Computed values

Calculations on 51R-SiC (+1.6% biaxial strain in the (0001) plane) with DFT-PBE yield a volume per atom of 10.8 Å³ per atom. In experiments on unstrained SiC (51-layer polytype, R3m), the volume is 10.34 Å³/atom (diffraction).
With DFT-PBEsol, we obtain for B4 MgSe a volume per atom of 26.1 Å³ per atom.
With SevenNet-l3i5 (machine-learned potential), we obtain for monoclinic Zn2GaSc3O8 in Cm a volume per atom of 12.1 Å³ per atom.
With PET-MAD-S 1.6 (machine-learned potential), we obtain for Li4AgCuAs2 in R3m a volume per atom of 14.3 Å³ per atom.
Calculations on NaMn2InTe4 in I-42m (+4.5% uniaxial strain along [110]) with DFT-PBE yield a volume per atom of 35.0 Å³ per atom.
Calculations on tetragonal Na3V6N11 in P4bm with DFT-r2SCAN yield a volume per atom of 13.9 Å³ per atom.
Calculations on 2H-WSe2 (-0.5% biaxial strain in the (0001) plane) with SevenNet-l3i5+D3(BJ) (machine-learned potential) yield a volume per atom of 19.8 Å³ per atom. When unstrained WSe2 (P63/mmc) is measured, the volume is 20.26 Å³/atom (diffraction).
With PET-OMat-S (machine-learned potential), we obtain for δ1-MoN (-1.5% biaxial strain in the (0001) plane) a volume per atom of 10.0 Å³ per atom. As measured, unstrained MoN (P63mc) has a volume of 10.01 Å³/atom (diffraction).